DFT results

CoInF4 (P-43m), in the unit cell of InTiF4 by DFT-PBEsol (remark: doubtful) → spin polarisation near the Fermi level -99.14 %
L12 PtFe3 (Pm-3m) by DFT (LDA) → spin polarisation near the Fermi level -48.17 %, largest spin moment on one atom 2.676 μB [experimental value: ordered moment 2.7 μB (for Fe)]
Fe2RuNi (P2/m), on the lattice of Fe2CoNi by DFT-PBEsol (remark: doubtful) → spin polarisation near the Fermi level 3.73 %
NiCo2FeB2 (Cm), +2% biaxial strain parallel to (010) by DFT-PBEsol → spin polarisation near the Fermi level -47.68 %, largest spin moment on one atom 1.994 μB, mean in-plane stress, positive in tension 7.185 GPa